Calculated properties

Q: What does r²SCAN+rVV10 give for C$_{3}$H$_{7}$KN$_{8}$O$_{4}$ (P$\bar{1}$)?
A: The hole mass (at 8° from b) is 3.5 m_e and the hole mass (at 4° from a) is 7.8 m_e.

Task: estimate the r²SCAN+rVV10 result for Br$_{3}$K$_{5}$O$_{2}$Rb$_{2}$ (I4/mmm).
Answer: energy above hull 0.0 meV/atom, cohesive energy 2.97 eV/atom and density 2.93 g/cm³

Q: What does r²SCAN shifted to the HSE06 gap give for Li2RuTeO6 (Pnn2)?
A: The calculated onset above band gap is 0.04 eV, the onset of direct absorption at 10 per μm is 1.80 eV and the efficiency of an ideal solar cell 0.5 μm thick by direct absorption is 23.8 %.

Task: estimate the DFT-r2SCAN result for Al$_{3}$CrGe$_{2}$Hf$_{3}$ (P$\bar{6}$2m).
Answer: field gradient Vzz (Ge) -4.25 ×10²¹ V/m², field gradient's asymmetry (Ge) 0.00, quadrupole coupling size (Ge) 20.1 MHz and highest NQR line (Ge) 3.36 MHz

Task: estimate the r²SCAN+rVV10 result for TlHgAuS2 (P2/c).
Answer: band centre from the valence band top (filled shells, Au 5d) -3.97 eV, electrons per atom (filled shells, S 3p) 4.8 and band centre from the valence band top (filled shells, S 3p) -3.19 eV

Task: estimate the DFT-r2SCAN result for Pd$_{8}$V$_{2}$Zr (C2/m).
Answer: net magnetic moment 0.00 μB per atom

Task: estimate the DFT-HSE06 result for Bi$_{5}$K$_{6}$Zn (Pmmn).
Answer: calculated band gap with spin-orbit coupling 0.00 eV

Task: estimate the r²SCAN+U result for layered FeHLiO$_{5}$S.
Answer: volume 10.2 Å³ per atom
Experimentally, FeHLiO5S (P21/c) has a volume of 10.15 Å³/atom (diffraction).

Task: estimate the DFT-r2SCAN result for Ti6Ta2Nb (Ibam).
Answer: volume 17.7 Å³ per atom

Q: What does r²SCAN+rVV10 give for La$_{3}$Sc$_{2}$Se$_{7}$ (C2/m)?
A: The shear modulus is 30.6 GPa, the Young's modulus is 79.6 GPa, the Poisson ratio is 0.30, the density is 5.59 g/cm³, the hydrostatic bulk modulus is 66.9 GPa and the universal anisotropy index is 0.64.

Task: estimate the DFT-r2SCAN result for Zr6CuZn5 (Immm).
Answer: formation energy -0.28 eV per atom

Task: estimate the DFT-r2SCAN result for Al$_{3}$Mg$_{2}$MoS$_{8}$ (R$\bar{3}$m).
Answer: calculated band gap 1.90 eV

Q: What does DFT-r2SCAN give for B$_{2}$CdH$_{4}$O$_{6}$ (C2/c)?
A: The electrons per atom (filled shells, O 2p) is 5.0 and the band centre from the valence band top (filled shells, O 2p) is -3.19 eV.

Task: estimate the DFT-r2SCAN result for Sc4CuAg3 (P4/mmm).
Answer: absorption of a small sphere in water (400 to 700 nm) 27 μm²/μm³ and absorption of a small sphere in water (700 to 1350 nm) 10 μm²/μm³

Q: What does DFT-r2SCAN give for K2OsCdH6 (P-3m1)?
A: The field gradient Vzz (H) is 1.09 ×10²¹ V/m², the field gradient's asymmetry (H) is 0.14, the quadrupole coupling size (H) is 0.075 MHz and the highest NQR line (H) is 0.059 MHz.

Q: What does DFT-r2SCAN give for Au$_{3}$Ga$_{2}$La (C2/m)?
A: The states at the Fermi level per eV per atom of its element (La 5d) is 0.90, the states at the Fermi level per eV per atom of its element (La 4f) is 0.098, the states at the Fermi level per eV per atom of its element (Au 5d) is 0.12, the states at the Fermi level per eV per atom of its element (Ga 4s) is 0.054 and the states at the Fermi level per eV per atom of its element (Ga 4p) is 0.56.

Q: What does DFT-r2SCAN give for AuMgRhY (F$\bar{4}$3m)?
A: The states at the Fermi level per eV per atom of its element (Y 4d) is 0.86, the states at the Fermi level per eV per atom of its element (Rh 4d) is 0.57 and the states at the Fermi level per eV per atom of its element (Au 5d) is 0.077.

Task: estimate the r²SCAN+U result for BaO$_{6}$PuSc (P$\bar{3}$1c).
Answer: site moments (Pu) 1.24 μB and site moments (O) -0.08 μB

Q: What does r²SCAN + spin-orbit coupling give for AuCs$_{5}$P$_{2}$ (P6$_{3}$/mmc)?
A: The valence spin splitting is 0.00 meV, the valence spin splitting coefficient α is 0.00 eV Å, the conduction spin splitting is 0.00 meV and the conduction spin splitting coefficient α is 0.00 eV Å.

Q: What does DFT-r2SCAN give for IrSiV (Pnma)?
A: The nearest neighbours (Ir–Si) is 2.35 Å and the nearest neighbours (V–Si) is 2.63 Å.

Q: What does DFT-r2SCAN give for Pd$_{2}$ScSn$_{2}$Zr (R3m)?
A: The bulk modulus is 115 GPa.

Q: What does DFT-r2SCAN give for AgGaSSe (Cc)?
A: The bulk over shear modulus is 3.26, the longitudinal sound speed is 4.06 km/s, the transverse sound speed is 1.90 km/s, the mean sound speed is 2.13 km/s, the Debye temperature is 223 K and the minimum lattice thermal conductivity is 0.54 W/(m K).

Q: What does DFT-r2SCAN give for CoFe$_{3}$ (Cmmm)?
A: The interband ε2 (0.5 eV) is 23, the interband ε2 (0.75 eV) is 18, the interband ε2 (1 eV) is 22, the interband ε2 (1.25 eV) is 22, the interband ε2 (1.5 eV) is 21 and the interband ε2 (2 eV) is 20.

Q: What does r²SCAN+rVV10 shifted to the HSE06 gap give for C$_{26}$H$_{26}$O$_{8}$ (P$\bar{1}$)?
A: The onset of direct absorption at 1 per μm is 3.92 eV, the calculated onset above band gap is 0.02 eV, the onset of direct absorption at 10 per μm is 4.43 eV, the direct absorption at 589 nm is 0.00 per μm and the efficiency of an ideal solar cell 0.5 μm thick by direct absorption is 0.1 %.

Q: What does DFT-r2SCAN give for Ba$_{3}$Ga$_{4}$Sn$_{4}$ (Immm)?
A: The states at the Fermi level is 0.33 per eV per atom.

Task: estimate the DFT-r2SCAN result for Ge$_{2}$Mn$_{3}$Sc$_{3}$Si (P$\bar{6}$2m).
Answer: plasma frequency 1.29 eV, rms Fermi velocity 1.42 ×10⁵ m/s, resistivity times mean free path 45.5 ×10⁻¹⁶ Ω m², lowest plasma frequency 0.71 eV, highest plasma frequency 2.00 eV and resistivity times mean free path along best axis 20.2 ×10⁻¹⁶ Ω m²

Q: What does r²SCAN+rVV10 give for Rb2Nb2P2S11 (P21/m)?
A: The gap slope with pressure is -28.8 meV/GPa, the calculated gap slope with log volume is 0.51 eV, the calculated least direct gap slope with log volume is 0.50 eV and the hydrostatic bulk modulus is 17.6 GPa.

Q: What does r²SCAN+U give for CoGe$_{2}$O$_{6}$Zn (P$\bar{1}$)?
A: The energy above hull is 38 meV/atom and the density is 5.43 g/cm³.

Q: What does DFT-r2SCAN give for PtRuSc$_{2}$ (Fm$\bar{3}$m)?
A: The nearest neighbours (Sc–Pt) is 2.79 Å and the nearest neighbours (Sc–Ru) is 2.79 Å.

Task: estimate the DFT-r2SCAN result for Pd$_{2}$Pt$_{5}$Rh (Fmmm).
Answer: magnetisation 0.39 T and spin polarisation at Fermi level -20 %

Task: estimate the DFT-r2SCAN result for Ir$_{4}$MnV$_{3}$ (Cmmm).
Answer: calculated band gap with spin-orbit coupling 0.00 eV

Task: estimate the DFT-r2SCAN result for Al$_{2}$GaHf$_{3}$NiPd$_{2}$ (Amm2).
Answer: electrons per atom (filled shells, Ga 4s) 1.1, band centre from the Fermi level (filled shells, Ga 4s) -7.06 eV, electrons per atom (filled shells, Ga 4p) 2.5, band centre from the Fermi level (filled shells, Ga 4p) -3.18 eV, electrons per atom (filled shells, Al 3p) 2.4 and band centre from the Fermi level (filled shells, Al 3p) -3.18 eV